Simulation summary

| compound | symmetry | system | theory | remark | result | measured |
|---|---|---|---|---|---|---|
| cubic La4O19Re6 | I23, cubic | - | r²SCAN | - | formation energy from the elements -2.5 eV/atom | - |
| tetragonal Bi2NiPr | P4/nmm, tetragonal | - | r²SCAN | - | V/N 26 A^3/atom | - |
| ilmenite-type MgO3Sn | - | - | r²SCAN | - | depth of the hole polaron level 1.81 eV; STH binding energy 0.672 eV | - |
| Nb2O5 | C2/m | - | HSE06 | - | calculated E_gap 4.1 eV | Nb2O5 (orthorhombic T-phase, Pbam): band gap 3.42 eV (powder, UV-vis spectroscopy) |
| orthorhombic ZnSiN2 | Pna21 | - | HSE06 | - | calculated E_gap 4.9 eV | - |
| triclinic Ca2O7V2 | P-1, triclinic | gap: HSE06, wavelength: 589, thickness: 500 | r2SCAN with independent particles and HSE06's gap, at long wavelengths | - | long-wavelength refractive index (IPA) 1.99; independent-particle birefringence Δn in the long-wavelength limit 0.089 | - |
| monoclinic CN2Y6 | C2/m, monoclinic | - | r2SCAN+rVV10 | - | surface energy for the energetically favored orientation and termination 1.08 J m⁻²; work function of the most stable termination of the lowest-energy surface 3.74 eV | - |
| LiBeAs | P4/nmm | - | DD-r2SCANH with spin-orbit coupling | - | calculated E_gap 1.8 eV | - |
| petedunnite (CaZnSi2O6) | C2/c | - | a hybrid's calculation of manganese's light (HSE06 ΔSCF on r2SCAN+U's structure, scaled to measurement) | - | Mn²⁺ emission energy 1.819 eV | - |
| monoclinic La3PtSn3 | C2/m, monoclinic | (20-1)-oriented surface | r²SCAN | - | surface energy 0.7 J m⁻² | - |
| orthorhombic Ag4Sr3Zn4 | Immm, orthorhombic | - | r²SCAN | - | V/N 24 A^3/atom | - |
| tetragonal Mg3Se16SnZn12 | I-4m2, tetragonal | - | DD-RSH-CAM with spin-orbit coupling | - | calculated E_gap 1.2 eV | - |
| tetragonal As16Be8Sn7Zr | I-4, tetragonal | (102)-oriented surface | r²SCAN | may be polar | surface energy 0.9 J m⁻² | - |
| stannite Cu2GeTe4Zn | - | (112)-oriented surface | r2SCAN+rVV10 | - | surface energy 0.5 J m⁻² | - |
| triclinic Ag40Au15Mo | P1, triclinic | - | r²SCAN | - | formation energy from the elements 0.0 eV/atom | - |
| tetragonal La2OSc2 | P4/mmm, tetragonal | - | r²SCAN | - | relative area of the {001} form in the equilibrium morphology 12.3 % | - |
| maldonite (Au2Bi) | - | - | r2SCAN+rVV10 | - | mass density 15.73 g/cm^3; decomposition energy ΔEd (compound minus competing phases) 13 meV atom⁻¹; cohesive energy (E_coh) 3.33 eV/atom; DOS at the Fermi level 0.21 per eV per atom | density 15.46 g/cm³ (maldonite, directly measured) |
| orthorhombic Cu3NbSe2Te2 | Cmm2, orthorhombic | (001)-oriented surface | r2SCAN+rVV10 | - | surface energy 0.6 J m⁻² | - |
| monoclinic Al3N4Sc | Cm, monoclinic | - | G₀W₀@r2SCAN | - | calculated G₀W₀ quasiparticle band gap 5.43 eV | - |
| orthorhombic CuIn3Sb2Te2 | Cmm2, orthorhombic | - | HSE06 | - | calculated E_gap 0.6 eV | - |
| tetragonal MgPRb | P4/nmm, tetragonal | carriers: holes | HSE06 | - | smallest eigenvalue of the HSE06 hole effective mass tensor 0.74 m0; largest principal hole effective mass (HSE06) 6.80 m0; assured hole density-of-states effective mass (HSE06) 1.56 m0; hole Fermi surface complexity factor (HSE06) 1.8; assured valence-band Fermi surface complexity factor Nv*K* from HSE06 1.8; minimum same-k energy spacing between the topmost valence band and the next near the valence band maximum in HSE06 0.04 eV | - |
| tetragonal HfSbSc | P4/nmm, tetragonal | - | r²SCAN | - | bulk modulus 94 GPa | - |
| rhombohedral Ge3Se4 | R-3m, rhombohedral | - | r2SCAN+rVV10 | - | mass density 5.71 g/cm^3; decomposition energy ΔEd (compound minus competing phases) 69 meV atom⁻¹; cohesive energy (E_coh) 3.48 eV/atom; DOS at the Fermi level 0.40 per eV per atom | - |
| rhombohedral NdRbS2 | R-3m, rhombohedral | - | r²SCAN | 4f moments left out | net magnetic moment μ 0.0 μB/atom | - |